| formula | space group | system | method | remark | result | experiment |
|---|---|---|---|---|---|---|
| CsF₆NaRbSc | F4̄3m | neutral sodium monovacancy, 40-atom simulation cell | GGA-PBEsol | - | calculated largest eigenvalue gap in the neighborhood of the Fermi level 7.157 eV; calculated energy gap between occupied and unoccupied states 0.000 eV | - |
| Mo₂SSe₂Te | P3m1 | at a (0001) biaxial strain of +1.5% | DFT-LDA | - | calculated largest eigenvalue gap in the neighborhood of the Fermi level 0.208 eV; calculated energy gap between occupied and unoccupied states 0.208 eV | - |
| ordered Hf₀.₂₅Zr₀.₇₅O₂ | Amm2 | neutral hafnium-on-zirconium antisite (site 2 of 2), 24-atom simulation cell | DFT-LDA | - | calculated largest eigenvalue gap in the neighborhood of the Fermi level 4.092 eV; calculated energy gap between occupied and unoccupied states 4.092 eV | - |
| Ge₅HfN₈ | I4̄ | antimony substitutional on germanium (site 2 of 2), substituted fraction x = 1/10 | SCAN | - | calculated largest eigenvalue gap in the neighborhood of the Fermi level 0.544 eV; calculated energy gap between occupied and unoccupied states 0.000 eV | - |
| calcite-type AlBO3 | R-3c | Sn substituting for Al, 1 in 8 | r²SCANh | - | calculated largest eigenvalue gap in the neighborhood of the Fermi level 3.775 eV; calculated energy gap between occupied and unoccupied states 1.356 eV; cell spin magnetic moment 1 μB; maximum atom-resolved spin moment 0.221 μB | - |
| chromium lead oxide CrPb₂O₅ | C2/m | neutral lead interstitial, 32-atom simulation cell | r2SCAN meta-GGA | - | calculated largest eigenvalue gap in the neighborhood of the Fermi level 1.162 eV; calculated energy gap between occupied and unoccupied states 0.056 eV | CrPb2O5 (C2/m): band gap = 2.2 eV (film, spectral photoconductivity) |
| Al₂N₄NbO₂Ta | P1 | carbon substitutional on nitrogen (site 2 of 4), 25% C substitution | HSE06@PBE | doubtful | calculated largest eigenvalue gap in the neighborhood of the Fermi level 2.145 eV | - |
| wurtzite zinc(II) oxide | - | fluorine substitutional on oxygen, substituted fraction x = 1/18 | PBE+D4 | - | calculated largest eigenvalue gap in the neighborhood of the Fermi level 0.639 eV; calculated energy gap between occupied and unoccupied states 0.000 eV | undoped ZnO (wurtzite, P63mc): band gap = 3.2 eV |
| ordered Si₀.₅Ge₀.₅ | Pmma | - | SCAN | - | calculated largest eigenvalue gap in the neighborhood of the Fermi level 0.569 eV; calculated energy gap between occupied and unoccupied states 0.569 eV | Si0.5Ge0.5 (alloy, amorphous): optical gap = 1.43 eV (film, hydrogenated a-Si,Ge:H, about 50 at.% Ge, magnetron sputtered, Tauc plot) |
| GeN₄Si₂ | Pm | - | HSE06@PBE | - | calculated largest eigenvalue gap in the neighborhood of the Fermi level 5.215 eV; calculated energy gap between occupied and unoccupied states 5.215 eV | - |
| Al₃AsP₂ | P3m1 | tellurium substitutional on phosphorus (site 1 of 2), substituted fraction x = 1/18 | DFT-LDA | - | calculated largest eigenvalue gap in the neighborhood of the Fermi level 1.251 eV; calculated energy gap between occupied and unoccupied states 0.000 eV | - |
| ordered MoS₀.₇₅Se₁.₂₅ | P3m1 | - | HSE06@PBE | - | calculated largest eigenvalue gap in the neighborhood of the Fermi level 0.728 eV; calculated energy gap between occupied and unoccupied states 0.728 eV | - |
| GeSi₂ | P3m1 | - | B3LYP | - | calculated largest eigenvalue gap in the neighborhood of the Fermi level 1.331 eV; calculated energy gap between occupied and unoccupied states 1.331 eV | - |
| ordered SnS₀.₅Se₁.₅ | P3m1 | neutral sulfur-on-selenium antisite (site 1 of 3), 24-atom simulation cell | PBE+D3(BJ) | - | calculated largest eigenvalue gap in the neighborhood of the Fermi level 0.610 eV; calculated energy gap between occupied and unoccupied states 0.610 eV | - |
| Hf2SnGeO8 | Cmmm | - | mBJ | - | calculated largest eigenvalue gap in the neighborhood of the Fermi level 3.836 eV; calculated energy gap between occupied and unoccupied states 3.836 eV | - |
| ordered Sn₀.₂₅Si₀.₇₅O₂ | Cmmm | neutral oxygen monovacancy (next to 1 O, 2 Si and 1 Sn), 24-atom simulation cell | HSE06@PBE | - | calculated largest eigenvalue gap in the neighborhood of the Fermi level 4.106 eV; calculated energy gap between occupied and unoccupied states 4.106 eV | - |
| LiGaSe2 | Pna21 | Br substituting for Se (site 1 of 2), 1 in 16 | PBEsol+D3(BJ) | - | calculated largest eigenvalue gap in the neighborhood of the Fermi level 1.694 eV; calculated energy gap between occupied and unoccupied states 0.000 eV | undoped LiGaSe2 (Pna21): band gap = 3.34 eV (single crystal, 298 K) |
| GeO₁₆Si₃Sn₄ | Imm2 | neutral tin monovacancy (site 3 of 4), 24-atom simulation cell | HSE06+D3(BJ) | - | calculated largest eigenvalue gap in the neighborhood of the Fermi level 1.405 eV; calculated energy gap between occupied and unoccupied states 0.315 eV; cell spin magnetic moment 4 μB; maximum atom-resolved spin moment 0.664 μB | - |
| aluminum tantalum nitride Al₃Ta₃N₈ | Pm | neutral nitrogen monovacancy (site 8 of 8), 42-atom simulation cell | r2SCAN meta-GGA | doubtful | calculated largest eigenvalue gap in the neighborhood of the Fermi level 0.358 eV | - |
| BAs (boron arsenide) | - | germanium substitutional on boron in a sheet, substituted fraction x = 1/16 | GGA-PBE | - | calculated largest eigenvalue gap in the neighborhood of the Fermi level 0.739 eV; calculated energy gap between occupied and unoccupied states 0.067 eV | - |
| AgLiP₂S₆ | C2 | arsenic substitutional on sulfur (site 4 of 4), 16.7% As substitution | r2SCAN meta-GGA | - | calculated largest eigenvalue gap in the neighborhood of the Fermi level 0.677 eV; calculated energy gap between occupied and unoccupied states 0.000 eV | - |
| C₆Si₅Ti | P3m1 | boron substitutional on carbon (site 1 of 6), 5.56% B substitution | HSE06 hybrid DFT | - | calculated largest eigenvalue gap in the neighborhood of the Fermi level 0.527 eV; calculated energy gap between occupied and unoccupied states 0.000 eV; cell spin magnetic moment 0.997 μB; maximum atom-resolved spin moment 0.265 μB | - |
| CdZnP2S6 | C2 | neutral S interstitial, 30-atom cell | PBE+D3 | - | calculated largest eigenvalue gap in the neighborhood of the Fermi level 1.583 eV; calculated energy gap between occupied and unoccupied states 1.583 eV | - |
| Ge3TiO8 | C2/m | - | PBE0 | - | calculated largest eigenvalue gap in the neighborhood of the Fermi level 4.340 eV; calculated energy gap between occupied and unoccupied states 4.340 eV | - |